Simulation summary

Compound & Symmetry & experiment & Method & Mean atomic volume [Å^3/atom] \\
\hline
orthorhombic Y$_{3}$TaS$_{7}$ & #63 & - & DFT-PBEsol & 22.4 \\
C15 HfW2 & Fd-3m & volume = 18.23 Å³/atom (diffraction) & DFT-PBEsol & 17.9 \\